First-principles data

[SCAN] KNCO (R3m) (remark: doubtful): hole conductivity effective mass (directional harmonic mean) = 2.662 mₑ
[GGA-PBE] TiSnPb2O6 (No. 25), ε_biax = +0.8% in the (001) plane (remark: doubtful): hole conductivity effective mass (directional harmonic mean) = 0.684 mₑ
[r²SCAN+rVV10] InCrO3 (R3c): hole conductivity effective mass (directional harmonic mean) = 2.975 mₑ, maximum local spin moment = 2.889 μ_B [measured: InCrO3 (Pnma): ordered moment = 2.5 μB (for Cr, at 1.5 K, by neutron diffraction, on a polycrystal)]
[mBJ] ordered Sn0.75Si0.25O2 (No. 148): hole conductivity effective mass (directional harmonic mean) = 2.463 mₑ
[GGA-PBE] cubic zirconium oxide, under 10 GPa: hole conductivity effective mass (directional harmonic mean) = 0.706 mₑ
[revPBE] ordered Hf0.25Zr0.75O2 (No. 115) (remark: doubtful): hole conductivity effective mass (directional harmonic mean) = 1.594 mₑ
[GLLB-SC] CdHgS2 (Cm): hole conductivity effective mass (directional harmonic mean) = 0.265 mₑ
[SCAN] cinnabar-type mercuric selenide (No. 152): hole conductivity effective mass (directional harmonic mean) = 1.205 mₑ [measured: HgSe (zinc blende, F-43m): hole mass = 0.78 m_e (single value)]
[SCAN] SnSi2C3 (No. 119), ε_biax = +2.4% in the (001) plane: hole conductivity effective mass (directional harmonic mean) = 0.417 mₑ, E_strained − E_unstrained = 15.04 meV atom⁻¹, average in-plane normal stress (+ tensile, − compressive) = 8.107 GPa
[r²SCAN] ordered Mg0.4Cd0.6Te (No. 160): hole conductivity effective mass (directional harmonic mean) = 0.321 mₑ
[r²SCAN] Al3PAs2 (No. 119): hole conductivity effective mass (directional harmonic mean) = 0.298 mₑ, G_Hill = 47.12 GPa, VRH-averaged elastic modulus E = 118.3 GPa, elastic constant C11 = 152.9 GPa, elastic constant C12 = 30.28 GPa
[GLLB-SC] ordered Hf0.75Ti0.25Se2, sheet, +1% in-plane uniaxial strain perpendicular to the shortest lattice vector, other dimensions fixed: hole conductivity effective mass (directional harmonic mean) = 0.197 mₑ
[GGA-PBE] Pb3S2Se (No. 65): hole conductivity effective mass (directional harmonic mean) = 0.137 mₑ
[r²SCAN] KYSn2O6 (Fm-3m) (remark: doubtful): hole conductivity effective mass (directional harmonic mean) = 1.040 mₑ
[mBJ] Zr2Pb3O7 (No. 139), under 6 GPa: hole conductivity effective mass (directional harmonic mean) = 0.610 mₑ
[WC] MgZn3S2Se2 (P3m1), at 8 GPa: hole conductivity effective mass (directional harmonic mean) = 0.351 mₑ
[GLLB-SC] magnesia (MgO) (No. 225), -1.5% strain applied along the [110] axis: hole conductivity effective mass (directional harmonic mean) = 0.990 mₑ
[rev-vdW-DF2] ordered GeS0.5Se0.5 (No. 11), applied [100]–[010] shear of +3%: hole conductivity effective mass (directional harmonic mean) = 0.500 mₑ, E_strained − E_unstrained = 2.653 meV atom⁻¹, tangential stress = 1.286 GPa
[GGA-PBE] PbCdO2, sheet: hole conductivity effective mass (directional harmonic mean) = 0.592 mₑ
[WC] rock salt caesium fluoride (No. 225), under 4 GPa: hole conductivity effective mass (directional harmonic mean) = 1.570 mₑ
[vdW-DF-cx] α-trisilicon tetranitride, ε_biax = +1.6% in the (0001) plane: hole conductivity effective mass (directional harmonic mean) = 1.281 mₑ
[revPBE+D3(BJ)] anatase-type stannic oxide, ε_biax = +2.4% in the (001) plane: hole conductivity effective mass (directional harmonic mean) = 2.631 mₑ, E_strained − E_unstrained = 10.71 meV atom⁻¹, average in-plane normal stress (+ tensile, − compressive) = 4.997 GPa
[r²SCAN] ordered K0.5Li0.5NbO3 (No. 160), R3m chemical order, 70% hetero-pairs: hole conductivity effective mass (directional harmonic mean) = 2.118 mₑ, energy relative to the ordered R3 structure = 227.1 meV atom⁻¹
[mBJ] carbon dioxide (CO2) (No. 180) (remark: doubtful): hole conductivity effective mass (directional harmonic mean) = 2.323 mₑ
[vdW-DF2] ordered CdS0.5Se0.5 (No. 160) (remark: doubtful: the gap is so narrow that the bands may be inverted): hole conductivity effective mass (directional harmonic mean) = 0.123 mₑ
[PBE+D3(BJ)] W3MoSe6Te2 (P3m1), -0.75% biaxial strain in the (0001) plane: hole conductivity effective mass (directional harmonic mean) = 1.059 mₑ, E_strained − E_unstrained = 1.669 meV atom⁻¹, average in-plane normal stress (+ tensile, − compressive) = -1.641 GPa
[PBEsol+U] Y2GeTiO6 (No. 155): hole conductivity effective mass (directional harmonic mean) = 2.305 mₑ
[GGA-PBEsol] In2GaAlN4 (Pm), +2% uniaxial strain along [010], other dimensions held: hole conductivity effective mass (directional harmonic mean) = 0.273 mₑ, E_strained − E_unstrained = 3.895 meV atom⁻¹, stress along the uniaxial loading direction (positive for tension) = 4.898 GPa
[GGA-PBE] ordered Mg0.25Cd0.25Zn0.5O (No. 156), ε_biax = +1% in the (11-20) plane: hole conductivity effective mass (directional harmonic mean) = 0.737 mₑ
[GGA-PBE] ordered Ga0.5Al0.5N (No. 156), ε_biax = -3% in the (0001) plane: hole conductivity effective mass (directional harmonic mean) = 0.663 mₑ, E_strained − E_unstrained = 28.70 meV atom⁻¹, average in-plane normal stress (+ tensile, − compressive) = -14.27 GPa
[LDA] AlB3N3P (No. 25), under 3 GPa (remark: doubtful): hole conductivity effective mass (directional harmonic mean) = 0.464 mₑ
[GGA-PBE] O3-sodium cobalt oxide (No. 166), under 5 GPa: hole conductivity effective mass (directional harmonic mean) = 4.329 mₑ